Calculated properties

tetragonal Ga4 Ge1 Pb4 S12 [P-42₁c]
functional: r²SCAN+D3
lattice parameter a: 12.674 Å
unit cell dimension c: 6.118 Å
experiment: a = 12.673, c = 6.128 Å (293 K, diffraction)

alpha-Na₃PS₄
functional: DFT (LDA)
lattice parameter a: 6.761 Å
unit cell dimension c: 6.891 Å
experiment: a = 6.954, c = 7.088 Å (298 K, powder XRD)

orthorhombic Bi2 Ga4 O9 [Pbam]
functional: DFT-r2SCAN
lattice parameter a: 7.971 Å
cell length b: 8.329 Å
unit cell dimension c: 5.915 Å
experiment: a = 7.93, b = 8.305, c = 5.898 Å (300 K, diffraction, on the paper's own axes)

SmCrO3 [Pnma]
functional: DFT (LDA)
lattice parameter a: 5.436 Å
cell length b: 7.495 Å
unit cell dimension c: 5.235 Å
experiment: a = 3.812 Å (perovskite, cubic or pseudocubic perovskite cell, on the paper's own axes)

tetragonal Ba3 Cl1 In1 S4 [I4/mcm]
functional: revTPSS
lattice parameter a: 8.361 Å
unit cell dimension c: 14.461 Å
experiment: a = 8.361, c = 14.381 Å (296 K, diffraction)

orthorhombic PtGe
functional: DFT (LDA)
lattice parameter a: 5.700 Å
cell length b: 3.685 Å
unit cell dimension c: 6.035 Å
experiment: a = 5.732, b = 3.701, c = 6.088 Å (diffraction, on the paper's own axes)

monoclinic Ga₂S₃ [Cc]
functional: revPBE+D3
lattice parameter a: 10.976 Å
cell length b: 6.335 Å
unit cell dimension c: 6.991 Å
lattice angle β: 120.98 deg
experiment: a = 11.121, b = 6.409, c = 7.012 Å (powder, synchrotron X-ray diffraction, on the paper's own axes)

beta-LiGaO₂
functional: BLYP
lattice parameter a: 5.500 Å
cell length b: 6.472 Å
unit cell dimension c: 5.134 Å
experiment: a = 5.402, b = 6.372, c = 5.007 Å (orthorhombic wurtzite-like, 300 K, Pna21 setting, on the paper's own axes)

Hg3AsS4Cl [P63mc]
functional: r²SCAN+rVV10
lattice parameter a: 7.485 Å
unit cell dimension c: 8.941 Å
experiment: a = 7.451, c = 9.003 Å (hexagonal)

orthoferrite TbFeO₃
functional: B3LYP
lattice parameter a: 5.648 Å
cell length b: 7.699 Å
unit cell dimension c: 5.341 Å
experiment: a = 5.602, b = 7.635, c = 5.326 Å (diffraction, on the paper's own axes)

hexagonal B2 Nd3 Ni13 [P6/mmm]
functional: r²SCAN+D4
lattice parameter a: 4.977 Å
unit cell dimension c: 10.801 Å
experiment: a = 5.005, c = 10.904 Å (hexagonal, X-ray diffraction)

tetragonal Nb5 Si3 [I4/mcm]
functional: rVV10
lattice parameter a: 6.628 Å
unit cell dimension c: 11.984 Å
experiment: a = 6.56 Å (α, Cr5B3 type)

Pb3O4 [P42/mbc]
functional: r²SCANh
lattice parameter a: 8.893 Å
unit cell dimension c: 6.588 Å
experiment: a = 8.815, c = 6.565 Å (minium)

full-Heusler Ru₂VGe
functional: OFR2
lattice parameter a: 5.963 Å

rock-salt TiC
functional: SCAN
lattice parameter a: 4.320 Å
experiment: a = 4.33 Å (NaCl type, powder, ball-milled 5 h, nominal composition Ti55C45, XRD)

alpha-AlO(OH)
functional: revPBE+D3
lattice parameter a: 9.450 Å
cell length b: 2.851 Å
unit cell dimension c: 4.379 Å
experiment: a = 9.421, b = 2.845, c = 4.401 Å (diffraction, on the paper's own axes)

fluorapatite (Ca₅(PO₄)₃F)
functional: optB86b-vdW
lattice parameter a: 9.368 Å
unit cell dimension c: 6.867 Å
experiment: a = 9.36, c = 6.88 Å (apatite, X-ray diffraction)

Heusler Rh₂MnSn [Fm-3m]
functional: HSEsol
lattice parameter a: 6.202 Å
experiment: a = 6.252 Å (L21, 298 K)

yttrium gallium garnet (Y₃Ga₅O₁₂)
functional: PBE+D3
lattice parameter a: 12.335 Å
experiment: a = 12.277 Å (cubic)

trigonal Bi4 Ge1 Te7 [P-3m1]
functional: revPBE
remark: it relaxed far from the starting structure
lattice parameter a: 4.439 Å
unit cell dimension c: 31.521 Å
experiment: a = 4.352, c = 23.925 Å (hexagonal)

orthorhombic Cl4 Cu1 Rb2 [Cmce]
functional: rev-vdW-DF2
lattice parameter a: 15.689 Å
cell length b: 7.042 Å
unit cell dimension c: 7.043 Å
experiment: a = 15.534, b = 7.197, c = 7.187 Å (diffraction, on the paper's own axes)

monoclinic Au1 Cl4 Rb1 [C2/c]
functional: AM05
lattice parameter a: 12.639 Å
cell length b: 6.082 Å
unit cell dimension c: 10.365 Å
lattice angle β: 101.80 deg
experiment: b = 5.902 Å (crystal structure determination, on the paper's own axes)

alpha-CuInSe₂
functional: DFT-r2SCAN
lattice parameter a: 5.807 Å
unit cell dimension c: 11.667 Å
experiment: a = 5.8, c = 11.5 Å (chalcopyrite)

rhombohedral Cl1 O3 Rb1 [R3m]
functional: BLYP
remark: it relaxed far from the starting structure
lattice parameter a: 6.092 Å
unit cell dimension c: 10.017 Å
experiment: a = 6.089, c = 8.174 Å

cubic perovskite KNiF₃
functional: vdW-DF3-opt2
lattice parameter a: 4.000 Å
experiment: a = 4.018 Å (cubic perovskite)

fluorite UO₂
functional: PBE+D3
lattice parameter a: 5.392 Å
experiment: a = 5.47 Å (cubic)

chalcopyrite CuGaTe2 [I-42d]
functional: HSEsol
lattice parameter a: 5.988 Å
unit cell dimension c: 11.895 Å
experiment: a = 6.013, c = 11.93 Å (chalcopyrite, 298 K)

MnBr2 [P-3m1]
functional: optB86b-vdW
lattice parameter a: 3.823 Å
unit cell dimension c: 6.224 Å
experiment: a = 3.873, c = 6.272 Å

FeB-type MnB [Pnma]
functional: vdW-DF2
lattice parameter a: 5.570 Å
cell length b: 3.003 Å
unit cell dimension c: 4.171 Å
experiment: a = 5.58, b = 2.98, c = 4.15 Å (room-temperature XRD, on the paper's own axes)

CaTa4O11 [P6322]
functional: rev-vdW-DF2
lattice parameter a: 6.237 Å
unit cell dimension c: 12.340 Å
experiment: a = 6.213, c = 12.265 Å (diffraction)

NdN [Fm-3m]
functional: LAK
lattice parameter a: 5.207 Å
experiment: a = 5.132 Å (powder)

BiVO2(SeO3)2 [P21/c]
functional: DFT-PBEsol
lattice parameter a: 6.802 Å
cell length b: 7.127 Å
unit cell dimension c: 27.099 Å
lattice angle β: 90.49 deg